{"compound": "Ti2V3Si4", "space_group": "P21/c", "system": "(100) surface, 12.1 Å film", "method": "HSE06", "calculated energy band gap [eV]": 0.00}
{"compound": "AgAlSTe", "space_group": "Cc, #9", "method": "r2SCAN", "electron effective mass [m0]": 0.18}
{"compound": "Na4C4PN3", "space_group": "Fmm2, #42", "method": "PBEsol", "average volume per atom [Å^3/atom]": 17.7}
{"compound": "ZrTiNb2I12 (zirconium titanium niobium iodide)", "space_group": "C2/m, #12", "method": "r²SCAN+D3(BJ)", "average volume per atom [Å^3/atom]": 36.0}
{"compound": "intermetallic V6IrGa", "space_group": "Pm-3, #200", "system": "substitutional Ge on the Ga site (Ge(Ga)), 1/4 substitution", "method": "PBEsol", "density of states within about 0.4 eV of the Fermi energy [states/eV per atom]": 0.993}
{"compound": "Y4GaN3 (yttrium gallium nitride)", "space_group": "P6_3/mmc, #194", "method": "HSE06", "density of states within about 0.4 eV of the Fermi energy [states/eV per atom]": 0.193}
{"compound": "CaZn2AlSi (calcium zinc aluminum silicide)", "system": "(100)-oriented film, ~12 Å thick ({100} of the parent tetragonal lattice), outermost Ca replaced by Ba", "method": "HSEsol+SOC", "remark": "doubtful", "density of states within about 0.2 eV of the Fermi energy [states/eV per atom]": 0.290}
{"compound": "intermetallic CaRh2Al2", "space_group": "P4/mbm, #127", "system": "(100) surface plane, film thickness 7.4 Å", "method": "r2SCAN", "avg. NN distance r_NN [angstrom]": 2.533, "geometric slab thickness excluding atomic radii [angstrom]": 5.666, "min. internuclear distance [angstrom]": 2.425}
{"compound": "intermetallic CaCoGa4", "space_group": "P2_1/m, #11", "system": "neutral missing Ca atom (v(Ca)), simulation box of 24 atoms", "method": "r2SCAN", "density of states within about 0.4 eV of the Fermi energy [states/eV per atom]": 0.549}
{"compound": "delafossite silver aluminium oxide", "space_group": "R-3m, #166", "system": "substitutional Sb on the Al site (Sb(Al)), 1/16 substitution", "method": "r²SCAN+rVV10", "calculated largest gap near E_F [eV]": 1.399, "calculated HOMO-LUMO gap [eV]": 0.000, "experiment": "undoped AgAlO2 (R-3m): optical gap 3.6 eV (powder, diffuse reflectance)"}
{"compound": "cinnabar-type HgSe", "space_group": "P3221", "system": "Pt substituting for Hg, 1 in 12", "method": "r2SCAN", "remark": "doubtful: it includes the strain energy of another functional's geometry", "energy of substitution [eV]": 0.89}
{"compound": "intermetallic TiTaMoAl", "space_group": "P4mm, #99", "method": "HSE06", "calculated energy band gap [eV]": 0.00}
{"compound": "zircon-type ytterbium vanadate", "method": "PBEsol", "lattice parameter a [angstrom]": 6.995, "cell length c [angstrom]": 6.171, "crystal density [g/cc]": 6.335, "avg. NN distance r_NN [angstrom]": 1.795, "min. internuclear distance [angstrom]": 1.708, "experiment": "a = 7.02, c = 6.23 Å (ZrSiO4 type)"}
{"compound": "GeSi11", "space_group": "C222, #21", "system": "substitutional Ga on the Ge site (Ga(Ge)), 1/4 substitution", "method": "r2SCAN", "calculated largest gap near E_F [eV]": 0.679, "calculated HOMO-LUMO gap [eV]": 0.000}
{"compound": "LaPtGe3", "space_group": "P2/m", "system": "(100) surface, 8.5 Å film", "method": "rev-vdW-DF2", "density of states within about 0.2 eV of the Fermi energy [states/eV per atom]": 0.489}
{"compound": "In2Ga2Te5S", "space_group": "Cm, #8", "method": "r²SCAN+D3(BJ)", "calculated energy band gap [eV]": 0.59}